Calculated properties

Formula  Space group  System  Method  Result  lab value
zinc-blende GaAs  F-43m  at 8 GPa  PBEsol  polycrystalline shear modulus in the Voigt-Reuss-Hill approximation 45.72 GPa; E$_{Hill}$ 119.7 GPa; elastic stiffness coefficient c$_{11}$ 144.6 GPa; elastic stiffness coefficient c$_{12}$ 84.45 GPa; elastic stiffness coefficient c$_{44}$ 60.57 GPa  GaAs (F-43m) at ambient pressure: shear modulus = 46.6 GPa, Young's modulus = 119 GPa (single crystal); GaAs (cubic, F-43m) at ambient pressure: C12 = 54 GPa (single crystal, 298 K, adiabatic); GaAs (zinc blende, F-43m) at ambient pressure: C44 = 59.4 GPa; GaAs (β-ZnS type, F-43m) at ambient pressure: C11 = 118.77 GPa (single crystal, 298 K)
rock salt silver(I) bromide  -  -  PET-OMAD-S (machine-learned potential)  polycrystalline shear modulus in the Voigt-Reuss-Hill approximation 9.37 GPa; E$_{Hill}$ 26.48 GPa; elastic stiffness coefficient c$_{11}$ 74.34 GPa; elastic stiffness coefficient c$_{12}$ 38.93 GPa; elastic stiffness coefficient c$_{44}$ 5.94 GPa; highest zone-center phonon frequency of the computed cell 134.5 cm^-1  shear modulus = 8.89 GPa (rock salt, 298 K, Hill average of single-crystal constants, ultrasonic pulse), Young's modulus = 24.7 GPa, C11 = 56.3 GPa (bromyrite, single crystal, 299 K), C12 = 33 GPa (rock-salt, single crystal, 300 K), C44 = 7.2 GPa (300 K)
HfMo$_3$N$_4$  P$\bar{6}$m2  -  PET-MAD-S 1.6 (machine-learned potential)  polycrystalline shear modulus in the Voigt-Reuss-Hill approximation 143.8 GPa; E$_{Hill}$ 365.8 GPa; elastic stiffness coefficient c$_{11}$ 460.6 GPa; elastic stiffness coefficient c$_{12}$ 190.7 GPa; elastic stiffness coefficient c$_{13}$ 149.2 GPa; elastic stiffness coefficient c$_{33}$ 510.2 GPa  -
sodium yttrium sulfide (NaYS$_2$)  R$\bar{3}$m  at 0.5 gigapascals  PBEsol  polycrystalline shear modulus in the Voigt-Reuss-Hill approximation 32.92 GPa; E$_{Hill}$ 81.31 GPa; elastic stiffness coefficient c$_{11}$ 114.6 GPa; elastic stiffness coefficient c$_{12}$ 30.72 GPa; elastic stiffness coefficient c$_{13}$ 27.56 GPa  -
InB$_3$N$_4$  P$\bar{4}$3m  -  r2SCAN  polycrystalline shear modulus in the Voigt-Reuss-Hill approximation 147.3 GPa; E$_{Hill}$ 375.9 GPa; elastic stiffness coefficient c$_{11}$ 466.7 GPa; elastic stiffness coefficient c$_{12}$ 186.1 GPa; elastic stiffness coefficient c$_{44}$ 152.2 GPa  -
rock-salt KBr  Fm-3m  -  PBEsol  polycrystalline shear modulus in the Voigt-Reuss-Hill approximation 8.15 GPa; E$_{Hill}$ 20.81 GPa; elastic stiffness coefficient c$_{11}$ 36.90 GPa; elastic stiffness coefficient c$_{12}$ 4.79 GPa; elastic stiffness coefficient c$_{44}$ 4.99 GPa; Poisson's ratio (Hill) 0.276  shear modulus = 8 GPa (polycrystal, 97% dense), Young's modulus = 26.9 GPa (cubic, single crystal), C11 = 34.2 GPa (NaCl structure, 298 K, adiabatic), C12 = 5.8 GPa (adiabatic), C44 = 5.2 GPa (NaCl structure, single crystal, 77 K, adiabatic), Poisson's ratio = 0.283 (298.15 K)
LaMg$_2$Ge$_2$  P$\bar{3}$m1  -  MACE-MPA-0 (machine-learned potential)  polycrystalline shear modulus in the Voigt-Reuss-Hill approximation 25.55 GPa; E$_{Hill}$ 64.35 GPa; elastic stiffness coefficient c$_{11}$ 87.08 GPa; elastic stiffness coefficient c$_{12}$ 31.77 GPa; elastic stiffness coefficient c$_{13}$ 24.83 GPa; elastic stiffness coefficient c$_{33}$ 68.32 GPa  -
CuAu-I GaAlAs$_2$  -  -  PET-OMat-S (machine-learned potential)  polycrystalline shear modulus in the Voigt-Reuss-Hill approximation 39.61 GPa; E$_{Hill}$ 98.26 GPa; Poisson's ratio (Hill) 0.240; empirically estimated Vickers hardness 5.982 GPa; polycrystalline longitudinal sound velocity 5.176 km s⁻¹; aggregate shear-wave velocity V$_S$ 3.027 km s⁻¹  -